{"formula": "B2 CoFe", "case": "at 1.5 GPa", "xc": "GGA-PBE", "volume [Å³ per atom]": 11, "experiment": "CoFe (Pm-3m) at ambient pressure: volume = 11.66 Å³/atom (diffraction)"}
{"formula": "scheelite hafnium germanate", "case": "+2.25% uniaxial strain along [110]", "xc": "r²SCAN", "volume [Å³ per atom]": 10, "experiment": "unstrained HfGeO4 (I41/a): volume = 10.34 Å³/atom (diffraction)"}